First-principles data

mBJ predicts that Ba4NaAgLi2Te4F4 in I-42m, no. 121 has a calculated energy gap of 3.4 eV. LC-ωPBE gives Ga2AlAsTe3 in Cm, no. 8 a calculated energy gap of 5.5 eV. mBEEF gives the (11-20) surface of InB3N4 in P3m1 (6.9 Å film) a calculated energy gap of 0.5 eV. hybrid DFT (HSE06) gives the (010) face of Ga5P3As2 in Cm, no. 8 (3.9 Å slab) a calculated energy gap of 2.5 eV. As measured, bulk GaAs0.4P0.6 (alloy, F-43m) has a band gap of 2.1 eV (300 K). hybrid DFT (HSE06) predicts that the (10-10) face of MgPd3Cu2 in P-3m1, no. 164 (11.1 Å slab) has a calculated energy gap of 0.0 eV. hybrid DFT (HSE06) predicts that the (0001) face of Sc6Sn2O in P-3m1, no. 164 (20.4 Å slab) has a calculated energy gap of 0.0 eV. DFT (PBEsol) predicts that Pt8In in I4/mmm, no. 139 has a calculated energy gap of 0.0 eV. hybrid DFT (HSE06) predicts that the (001) face of Zr2NiGe2 in C2/m, no. 12 (8.5 Å slab) has a calculated energy gap of 0.0 eV. hybrid DFT (HSE06) predicts that the (10-10) face of CoSnF6 in R-3, no. 148 (4.5 Å slab) has a calculated energy gap of 1.8 eV. hybrid DFT (HSE06) gives the (110) face of MgTi2Nb in P4/mmm, no. 123 (7.0 Å slab) a calculated energy gap of 0.0 eV. HSEsol predicts that the (110) face of ZrO2 in Pca21, no. 29 (7.3 Å slab) has a calculated energy gap of 5.2 eV. Experiment gives bulk ZrO2 (P21/c) a band gap of 5.5 eV. vdW-DF2 gives the (110) face of WTi3Mo2C6 in C2/m, no. 12 (8.6 Å slab) a calculated energy gap of 0.0 eV.